Calculated properties

AlN, (001) film, about 10 Å thick, with B for the outermost Al by r2SCAN+rVV10 → theoretical Eg 0.00 eV
(001)-oriented rock-salt AgCl surface [#225], 8.4 Å thick layer by PBE0@PBE → theoretical Eg 3.38 eV; vs experimental value: bulk AgCl (rock-salt, Fm-3m): band gap 3.2 eV (300 K, indirect)
Bi2Sb2S3Se3 [P1] by HSE06@PBE → theoretical Eg 0.69 eV
C [Fd-3m] by HSE06@PBE → theoretical Eg 5.24 eV; vs experimental value: band gap 5.4 eV (diamond, 300 K)
InAl₃Ga₂N₆ [#8] by HSE06@PBE → theoretical Eg 3.33 eV
(110)-oriented HfZrO₄ surface [#88], 7.1 Å thick layer by HSE06@PBE → theoretical Eg 5.59 eV
ScGaAl₂O₆ [#6] by vdW-DF-cx → theoretical Eg 3.41 eV
Al3GaAs4 [Cm] by HSE06@PBE → theoretical Eg 1.84 eV; vs experimental value: Ga0.25Al0.75As (alloy, F-43m): band gap 2.0 eV (300 K, indirect, Schottky barrier photoresponse)
TiTa3O8 [P2/m] by GGA-PBE → theoretical Eg 0.00 eV
ScAl₂N₃ [#36] by LDA → theoretical Eg 2.80 eV
Sb₂Te₃ [#166], isolated sheet, layer number N = 1 by PBE+D3(BJ) → theoretical Eg 0.75 eV; vs experimental value: bulk Sb2Te3 (layered quintuple-layer structure, R-3m): band gap 0.2 eV (scanning tunneling spectroscopy)
AlInGa₂O₆ [#146] by LDA → theoretical Eg 2.72 eV
tiemannite (HgSe), (110)-oriented surface, 8.7 Å thick layer by r²SCAN → theoretical Eg 0.83 eV; vs experimental value: bulk HgSe (F-43m): band gap 0.0 eV (zero-gap material)
(11-20)-oriented MgZnO₂ surface [#160], 4.8 Å thick layer by GGA-PBE → theoretical Eg 2.03 eV; vs experimental value: Mg0.5Zn0.5O (alloy): band gap 4.5 eV (film, metastable solid solution)
Cd3F2BrCl3 [Fmm2] by HSE06@PBE → theoretical Eg 3.53 eV
Mo₃WS₄Se₄ [#160], isolated sheet, 2-layer stack by r²SCAN → theoretical Eg 0.92 eV
CrSBr [Pmmn] by r2SCAN+rVV10 (remark: doubtful) → theoretical Eg 0.91 eV; vs experimental value: band gap 1.5 eV (approximate)
InS [Pnnm], (010) surface, 21.4 Å film by r²SCAN → theoretical Eg 0.00 eV; vs experimental value: bulk InS (orthorhombic, Pnnm): band gap 2.07 eV (4.2 K)
ZnSnO₃ [#155] by r2SCANh → theoretical Eg 2.40 eV; vs experimental value: ZnSnO3 (phase not stated): band gap 3.5 eV (1e+20 carriers per cm³)
(0001)-oriented LuF₃ surface [#165], 3.4 Å thick layer by optB88-vdW → theoretical Eg 6.04 eV
(110)-oriented LiAgCl₂ surface [#123], 8.0 Å thick layer by MS2 → theoretical Eg 1.68 eV
ZnCd₃Ge₂Si₂O₁₂ [#1] by r²SCAN → theoretical Eg 2.77 eV
(100)-oriented bronze-phase TiO₂ surface, 5.9 Å thick layer by vdW-DF-cx → theoretical Eg 3.22 eV; vs experimental value: TiO2 (TiO2 (B), C2/m): band gap 3.0 eV (n-type)
hcp Fe [P63/mmc], (0001) surface, 15.4 Å film by r²SCAN (remark: doubtful) → theoretical Eg 0.00 eV; vs experimental value: bulk Fe (Im-3m): band gap 0 eV (a metal, no gap)